First-principles data

| Compound | Space group | Case | Theory | V/N [Å3/atom] | observed |
|---|---|---|---|---|---|
| InYN<sub>2</sub> | R-3m | - | PET-OMAD-S+D3(BJ) (machine-learned potential) | 13 | - |
| Cr3Si-type Nb<sub>3</sub>Sb | - | - | SevenNet-l3i5 (machine-learned potential) | 19 | volume = 18.19 Å³/atom (diffraction) |
| γ-InSe | R3m | uniaxially strained by -0.8% along [11-20] | PET-OMat-S+D3(BJ) (machine-learned potential) | 29 | - |
| WSSe | P-3m1 | - | PET-OMAD-S+D3(BJ) (machine-learned potential) | 18 | - |
| ordered ZrBr<sub>2.5</sub>Cl<sub>1.5</sub> | P1 | ε<sub>biax</sub> = +1.2% in the (010) plane | LDA | 29 | - |
| VAg<sub>2</sub>MgF<sub>7</sub> | Imma | - | PBE+U | 14 | - |
| NbZr<sub>3</sub>C<sub>4</sub> | Pm-3m | - | PBE | 13 | - |
| ZnSiN2 | P21/c | - | LDA | 11 | - |
| face-centered cubic Ru | - | - | SevenNet-0 (machine-learned potential) | 14 | Ru (P63/mmc): volume = 13.55 Å³/atom (diffraction) |
| C15 CaNi2 | Fd-3m | - | PBE | 16 | - |
| TaNb5C6 | P-6m2 | - | PET-OMAD-S (machine-learned potential) | 11 | - |
| WTa<sub>3</sub>Hf<sub>2</sub>C<sub>6</sub> | Cm | ε<sub>biax</sub> = +2% in the (001) plane | SevenNet-0 (machine-learned potential) | 12 | - |
| ordered Sc<sub>0.75</sub>In<sub>0.25</sub>N | I4/mmm | - | r²SCAN | 12 | - |
| ordered Si<sub>0.5</sub>Ge<sub>0.5</sub> | P3m1 | - | PET-OMAD-S (machine-learned potential) | 21 | - |
| SnSi<sub>2</sub> | Cm | uniaxially strained by +2.4% along [100] | GFN1-xTB (tight binding) | 25 | - |
| Hf<sub>2</sub>PbCaO<sub>6</sub> | Amm2 | - | r²SCAN | 14 | - |